Pt7Al (Fm-3m) (uniaxial strain ε = +1% along [111]) was studied in DFT (PBEsol) (remark: doubtful: the average over energy may be far from the value at the Fermi level itself, and can even change the other way), where its electronic DOS in a window of about ±0.2 eV centered on the Fermi energy equals 1.071 states/eV per atom.
LaAuO2 (P2/c) was studied in revM06, where its computed direct band gap equals 3.606 eV.
MnFe2SiGe (P2/m) was studied in DFT (PBEsol), where its volume equals 12.3 Å3/atom.
Ta3WTi2C6 (P-3m1) (+1% strain along [11-20], no Poisson relaxation) was studied in MACE-MPA-0 (machine-learned potential), where its E_strain equals 1.839 meV/atom and its σ (uniaxial, tension positive) equals 5.436 GPa.
Ag4C4N4Te3S (Pm) (under biaxial strain of +4.5% in the (001) plane) was studied in r2SCAN meta-GGA, where its photon energy at which the absorption coefficient reaches 10 μm⁻¹ equals 3.022 eV, its R at 589 nm equals 15.47 %, its index of refraction at 589 nm equals 2.297, its index of refraction at 193 nm equals 1.697 and its imaginary part of the refractive index at 193 nm equals 0.971.
C8H6O4 (P-1) (at 1 GPa) was studied in r²SCAN+rVV10, where its volume equals 8.6 Å3/atom. Measurements on C8H6O4 (P-1) at ambient pressure find a volume of 9.85 Å³/atom (298 K, diffraction).
Pt5Cu7 (Cm) was studied in vdW-DF-C09, where its electronic DOS in a window of about ±0.4 eV centered on the Fermi energy equals 0.632 states/eV per atom.
Within SevenNet-0 (machine-learned potential), RhAgCu2 (Pmm2) (remark: without LO-TO splitting) is found to have a highest phonon wavenumber at q = 0 (without LO–TO splitting) of 218 1/cm.